Computed values

Task: estimate the rSCAN result for AgCrSeTe (Cm, No. 8).
Answer: largest on-site spin moment 3.137 Bohr magnetons

Task: estimate the GGA-PBE result for Fe4Co3Pd (Im-3m).
Answer: largest on-site spin moment 2.677 Bohr magnetons

Task: estimate the GGA-PBEsol result for a neutral P interstitial in GaAlP2 (P-4m2) (32-atom cell).
Answer: largest on-site spin moment 0.127 Bohr magnetons

Q: What does GGA-PBE give for Sb2FeGaO6 (R3, No. 146)?
A: The largest on-site spin moment is 3.939 Bohr magnetons.

Task: estimate the GGA-PBE result for the (11-20) surface of KGdOSe (R3m) (7.7 Å film).
Answer: largest on-site spin moment 6.778 Bohr magnetons

Q: What does HSE give for manganese telluride (Cmcm, No. 63)?
A: The largest on-site spin moment is 4.324 Bohr magnetons.
In experiments on MnTe (hexagonal NiAs type, P63/mmc), the ordered moment is 4.8 μB (for Mn, neutron diffraction).

Q: What does r²SCAN give for α-VSO5?
A: The largest on-site spin moment is 1.061 Bohr magnetons.

Task: estimate the r2SCAN+rVV10 result for Na4CuPdF8 (P-1, No. 2).
Answer: largest on-site spin moment 0.761 Bohr magnetons

Q: What does r²SCAN give for Y_Hf in HfSiC2 (R3m, No. 160) (ε_biaxial = +2.25%, strain plane (0001) in the ordered-cell basis, doping level 1/7)?
A: The largest on-site spin moment is 0.391 Bohr magnetons.

Task: estimate the GGA-PBE result for Te_I in rock-salt rubidium iodide (on 1 of 16 sublattice sites) (remark: doubtful).
Answer: largest on-site spin moment 0.696 Bohr magnetons

Q: What does revPBE give for a free-standing 2D crystal of GeCrTe3?
A: The largest on-site spin moment is 2.809 Bohr magnetons.

Q: What does BLYP+D3(BJ) give for Li16SBr11Cl4 (P1, No. 1) (remark: doubtful)?
A: The largest on-site spin moment is 0.652 Bohr magnetons.

Task: estimate the HSE result for K2NiF4-type Sr2VO4.
Answer: largest on-site spin moment 0.809 Bohr magnetons

Task: estimate the GGA-PBE result for MnAsPO6 (P312, No. 149).
Answer: largest on-site spin moment 4.888 Bohr magnetons

Q: What does GGA-PBEsol give for NaLiMnTa3O8 (R3m)?
A: The largest on-site spin moment is 4.042 Bohr magnetons and the enthalpy of mixing ΔH_mix from the R3m end members Li2MnTa3O8 and Na2MnTa3O8 is 4.924 meV atom⁻¹.

Task: estimate the GGA-PBEsol result for neutral Vac_Cl (site 2 of 2) in ordered KCl0.8I0.2 (C2/m, No. 12) (supercell of 30 atoms).
Answer: largest on-site spin moment 0.010 Bohr magnetons

Q: What does GGA-PBE give for N_O (site 1 of 2) in ordered Hf0.5Zr0.5SiO4 (I-4m2, No. 119) (N doping level: 4.17%) (remark: doubtful)?
A: The largest on-site spin moment is 0.521 Bohr magnetons.

Task: estimate the revTPSS result for ilmenite-type MnGeO3 (R-3).
Answer: largest on-site spin moment 4.464 Bohr magnetons
When it is measured, the ordered moment is 4.6 μB (for Mn, 4.2 K, time-of-flight neutron powder diffraction).

Q: What does r2SCAN+rVV10 give for hexagonal diiron phosphide?
A: The largest on-site spin moment is 2.432 Bohr magnetons.
As measured, Fe2P (P-62m) has an ordered moment of 0.92 μB (single crystal, for Fe, 77 K, polarized neutron diffraction at liquid-nitrogen temperature).

Task: estimate the AM05 result for K2NiF4-type Sr2MnO4 (remark: not the ground state).
Answer: largest on-site spin moment 2.634 Bohr magnetons
Experimentally, it has an ordered moment of 2.42 μB (K2NiF4 type, for Mn, along c, neutron diffraction).

Task: estimate the mBJ result for O_N (next to 3 Ge) in ordered Ge1.5Si1.5N4 (P-6, No. 174) (O doping level: 6.25%).
Answer: largest on-site spin moment 0.119 Bohr magnetons

Task: estimate the GGA-PBEsol result for the (001) cobalt aluminide surface (C2/m, No. 12) (film thickness 15.5 Å).
Answer: largest on-site spin moment 0.504 Bohr magnetons

Q: What does GGA-PBE give for the (110) MoOS surface (F-43m, No. 216) (film thickness 7.8 Å)?
A: The largest on-site spin moment is 0.908 Bohr magnetons.

Q: What does HSE give for CrF3 (R-3c)?
A: The largest on-site spin moment is 2.887 Bohr magnetons.
As measured, it has an ordered moment of 3 μB (for Cr, 4.2 K).

Task: estimate the r2SCAN+D3(BJ)-ATM result for HfVO4 (P21, No. 4).
Answer: largest on-site spin moment 0.830 Bohr magnetons

Q: What does GGA-PBE give for the (100) surface of Tl2FeGeTe4 (I-42m) (8.2 Å film)?
A: The largest on-site spin moment is 3.106 Bohr magnetons.

Task: estimate the GGA-PBEsol result for ReAg2Cl6 (R-3, No. 148).
Answer: largest on-site spin moment 2.413 Bohr magnetons

Q: What does GGA-PBEsol give for MnFeTi2O6 (R3, No. 146) (remark: not the ground state)?
A: The largest on-site spin moment is 3.799 Bohr magnetons.

Task: estimate the PBE+D4 result for C_N (next to 2 B) in a sheet of AlBN2 (on 1 of 16 sublattice sites).
Answer: largest on-site spin moment 0.314 Bohr magnetons

Task: estimate the PBE+D3 result for neutral In_As (next to 3 Ga and 1 In) in ordered In0.5Ga0.5As (P3m1, No. 156) (supercell of 36 atoms).
Answer: largest on-site spin moment 0.000 Bohr magnetons

Task: estimate the PBEsol+U result for BaCrO2 (P4/mmm).
Answer: largest on-site spin moment 3.430 Bohr magnetons

Task: estimate the HSEsol result for Sr2SbVO6 (Amm2, No. 38).
Answer: largest on-site spin moment 0.596 Bohr magnetons